DFT results

Ni$_2$GaAs [Pmn2$_1$], +1% uniaxial strain parallel to [010] by PBE => atomic volume 13.9 A^3/atom
CuCl [I4$_1$/amd], +2.4% uniaxial strain parallel to [100] by PET-MAD-S 1.6 (machine-learned potential) => atomic volume 21.0 A^3/atom; vs experiment: unstrained CuCl (P63mc): volume 21.25 Å³/atom (diffraction)
Mn2P [P-62m], spins ferromagnetic by PBEsol => atomic volume 11.1 A^3/atom; vs experiment: Mn2P (P-62m): volume 12.26 Å³/atom (diffraction)
Sb$_2$Te$_3$ [C2/c], 2 GPa by rev-vdW-DF2 => atomic volume 31.1 A^3/atom; vs experiment: Sb2Te3 (R-3m) at ambient pressure: volume 31.24 Å³/atom (diffraction)
Li$_2$HfMoO$_6$ [R$\bar{3}$] by LDA => atomic volume 10.3 A^3/atom
CaZn$_2$P$_2$ [P$\bar{3}$m1], biaxial ε$_∥$ = -2%, (0001) plane by PET-MAD-S 1.6 (machine-learned potential) => atomic volume 18.5 A^3/atom; vs experiment: unstrained CaZn2P2 (P-3m1): volume 19.31 Å³/atom (diffraction)
NaMgAs [P4/nmm], -0.5% uniaxial strain along [100] by r2SCAN => atomic volume 22.8 A^3/atom; vs experiment: unstrained NaMgAs (P4/nmm): volume 23.18 Å³/atom (diffraction)
B20 CoSi [P213], +0.5% biaxial strain in the (111) plane by PBE => atomic volume 10.9 A^3/atom